Calculated properties

Compound & Space group & Case & Functional & Energy of formation [eV per atom] & measured \\
\hline
CuNaSe & No. 62 & - & r2SCAN & -0.71 & - \\
Be2PbBPO7 & No. 7 & - & r2SCAN & -2.52 & - \\
NiCo3Y2Si4 & No. 115 & - & r2SCAN & -0.79 & - \\
HfNiGe & F-43m & - & r2SCANh & -0.85 & - \\
Cu2Te3 & No. 12 & - & rev-vdW-DF2 & 0.00 & - \\
Ag15BiAl16Te8S24 & P1 & no spin & r2SCANh & -0.78 & - \\
BiCu6O8 & Fm-3m & - & r2SCAN & -0.78 & - \\
Ba24Ca24Mg23Si3P46 & Cm & - & LAK & -1.16 & - \\
Al2NiMg & No. 123 & - & r2SCAN & -0.30 & - \\
HfTe & No. 129 & - & r2SCAN+D3 & -0.81 & - \\
NaSiB3 & No. 166 & - & r2SCAN+rVV10 & -0.16 & - \\
BN & No. 42 & - & r2SCAN+D4 & -1.40 & BN (hexagonal (graphite-like), P63/mmc): formation enthalpy -254 kJ/mol, or -1.32 eV/atom \\
Nb3CN4 & No. 86 & - & r2SCAN & -0.48 & - \\
ZrEuSi2O7 & No. 5 & - & r2SCAN & -3.30 & - \\
Hf3Cd2O8 & No. 12 & - & r2SCAN & -2.92 & - \\
SbAsO3 & No. 14 & - & r2SCAN+rVV10 & -1.35 & - \\
Sr2CoMoO6 & C2/m & - & r2SCAN+U & -2.50 & Sr2CoMoO6 (I4/m): formation enthalpy -2423 kJ/mol (powder, 298.15 K, drop solution calorimetry) \\
BiNb2O6 & C2/c & - & r2SCAN & -2.45 & - \\
LiYF4 & I41/a & - & r2SCAN+rVV10 & -4.09 & - \\
Mn3Ni10O16 & No. 12 & - & r2SCAN+U & -1.43 & - \\
RhAlF6 & No. 225 & - & r2SCAN & -2.74 & - \\
Ag2Li7As3 & No. 9 & - & r2SCAN & -0.61 & - \\
RhAl16Cu15Te16S16 & No. 1 & no spin & B3LYP & -0.79 & - \\
Cu2ZnSiSe4 & I-42m & - & r2SCAN & -0.49 & - \\